Calculated properties

SG4 predicts that Au2ZnAsS4 (I-42m, tetragonal) has a volume of 21.3 Å³/atom.
r2SCAN+SOC gives K2Li4LaAcAs4 (C2/m, monoclinic) (remark: doubtful: it includes the strain energy of another functional's geometry) an energy of mixing from KLi2AcAs2 and KLi2LaAs2 in the P-3m1 structure of 2.997 meV/atom.
HSE06 hybrid DFT gives Zn2SnSiP4 (I-4, tetragonal) a theoretical band gap of 2.03 eV.
MACE-MPA-0 (machine-learned potential) gives Al4NP2Sb (P-4m2) (+1.6% biaxial strain in the (110) plane, other dimensions held) (remark: without LO-TO splitting) a top optical phonon of 484 cm-1.
optB88-vdW predicts that Al3N2P (P3m1, trigonal) (sheared by +4.5% between the [0001] and [11-20] axes) has a density of states within about 0.4 eV of the Fermi level of 0.047 states/eV per atom.
DFT (PBEsol) gives IrCoNi2Si2 (P4mm) (on the lattice of IrPdNi2Si2) (remark: without LO-TO splitting) a top optical phonon of 440 cm-1.
DFT-LDA predicts that Mg2LaHgP3 (P63/mmc, hexagonal) (uniaxially strained by +1.2% along [11-20]) has an energy relative to the unstrained cell of 0.703 meV/atom and a uniaxial stress, positive in tension of 1.056 GPa.
BLYP predicts that TaMnIrAl (F-43m, cubic) has a lowest optical phonon at the zone centre (negative if imaginary) of 150.0 cm⁻¹.
HSE06 hybrid DFT gives BaPd2Ag4 (I4/mmm, tetragonal) a volume of 20.4 Å³/atom.
DFT-LDA gives α-quartz GeO2 (P3121) (+3% biaxial strain in the (0001) plane, other dimensions held) (remark: without LO-TO splitting) a top optical phonon of 870 cm-1. Experimentally, unstrained GeO2 (P3121) has a highest zone-centre phonon of 960 cm⁻¹ (Raman).
r2SCAN meta-GGA gives Ti6MoWCo4 (I4/mmm, tetragonal) a lattice constant a of 4.304 Å, a lattice constant c of 18.01 Å, a density of 7.991 g/cm³ and a mean distance to the nearest neighbour of 2.606 Å.
r2SCAN meta-GGA gives Cd3BiClI2 (Pm, monoclinic) an energy of formation of -0.63 eV/atom.